First-principles data

1. gallium-I, -0.8% strain applied along the [010] axis: MACE-MPA-0 (machine-learned potential) volume 20 Å³ per atom; vs experiment: unstrained Ga (Cmce): volume = 19.47 Å³/atom (diffraction)
2. VZnLa2O6 (#123): PBEsol volume 12 Å³ per atom
3. SnO (tin monoxide) (#31): r2SCAN+rVV10 volume 19 Å³ per atom; vs experiment: SnO (P4/nmm): volume = 17.46 Å³/atom (diffraction)
4. Na2Li2OSe (R-3m): MACE-MPA-0 (machine-learned potential) volume 19 Å³ per atom
5. Sb4TeSe (#164), +2.25% strain applied along the [0001] axis: PBEsol volume 29 Å³ per atom
6. ZnHgSSe (#156), -1% (11-20) biaxial strain: PET-MAD-S 1.6 (machine-learned potential) volume 24 Å³ per atom
7. NiSi2 (I4/mcm), +0.8% biaxial strain in the (001) plane: r2SCAN volume 12 Å³ per atom; vs experiment: unstrained NiSi2 (Fm-3m): volume = 13.17 Å³/atom (diffraction)
8. AlAgSSe (#160): MACE-MPA-0 (machine-learned potential) volume 24 Å³ per atom
9. La2ScNb (Pmm2): LDA volume 25 Å³ per atom
10. orthorhombic tridymite (silica) (#20), -1.5% strain applied along the [010] axis: rigid-ion Morse (force field) volume 15 Å³ per atom; vs experiment: unstrained SiO2 (C2221): volume = 15.08 Å³/atom (diffraction)
11. ZrN (zirconium nitride) (#194): MACE-MPA-0 (machine-learned potential) volume 12 Å³ per atom; vs experiment: ZrN (Fm-3m): volume = 11.99 Å³/atom (diffraction)
12. TaW3 (#10): revTPSS volume 16 Å³ per atom
13. MnLi2F4 (#65), +2% (001) biaxial strain: MACE-MPA-0 (machine-learned potential) volume 13 Å³ per atom
14. Al3Ga5N8 (#156): r2SCAN volume 11 Å³ per atom
15. FeNi3 (#166), +2% strain applied along the [11-20] axis: EAM (force field) volume 11 Å³ per atom; vs experiment: unstrained FeNi3 (Pm-3m): volume = 11.14 Å³/atom (diffraction)
16. Ge2Bi4Se3Te5 (#160): r2SCAN+rVV10 volume 29 Å³ per atom
17. Ge5C3 (#215), +2% strain applied along the [001] axis: GFN1-xTB (tight binding) volume 15 Å³ per atom
18. 15R-SiC (R3m): GFN1-xTB (tight binding) (remark: doubtful: it relaxed to a cell whose proportions differ from the given one's by over 8%) volume 12 Å³ per atom; vs experiment: SiC (P3m1): volume = 10.33 Å³/atom (diffraction)
19. CLYC (CLYC): MACE-MPA-0 (machine-learned potential) volume 30 Å³ per atom; vs experiment: volume = 28.82 Å³/atom (diffraction)
20. TaNi2 (I4/mmm): PBEsol volume 13 Å³ per atom; vs experiment: volume = 13.11 Å³/atom (diffraction)
21. Zr2TiN3 (C2/m), -0.8% uniaxial strain along [010]: PBE volume 11 Å³ per atom
22. SrTiO3 (P63/mmc): PET-OMat-S (machine-learned potential) volume 13 Å³ per atom; vs experiment: SrTiO3 (Pm-3m): volume = 11.85 Å³/atom (diffraction)
23. ZrTe (P-6m2): LDA volume 23 Å³ per atom; vs experiment: volume = 23.68 Å³/atom (diffraction)
24. NiTi2 (#227), pressure: 6 GPa: r2SCAN volume 14 Å³ per atom; vs experiment: NiTi2 (Fd-3m) at ambient pressure: volume = 14.94 Å³/atom (diffraction)
25. Mo3W2N5 (#187), +0.8% (0001) biaxial strain: PET-MAD-S 1.6 (machine-learned potential) volume 10 Å³ per atom
26. Sb2Se2Te (#166), +1% (0001) biaxial strain: PBE+D3(BJ) volume 28 Å³ per atom; vs experiment: unstrained Sb2Se2Te (R3m): volume = 28.79 Å³/atom (diffraction)
27. Ba3TaHf2O9 (P4/mmm): PBE volume 15 Å³ per atom
28. VS (vanadium monosulfide) (#63): PBEsol volume 13 Å³ per atom; vs experiment: VS (P63/mmc): volume = 14.21 Å³/atom (diffraction)
29. GeSi3O8 (#143), pressure: 6 GPa: PET-OMAD-S+D3(BJ) (machine-learned potential) volume 14 Å³ per atom
30. AlGa5Sb6 (#156): PBEsol volume 29 Å³ per atom
31. NaTiNBr (R3m), +1.5% biaxial strain in the (0001) plane: optB86b-vdW volume 16 Å³ per atom
32. ScAlO3 (R32): r2SCAN volume 10 Å³ per atom; vs experiment: ScAlO3 (Pnma): volume = 9.30 Å³/atom (283 K, diffraction)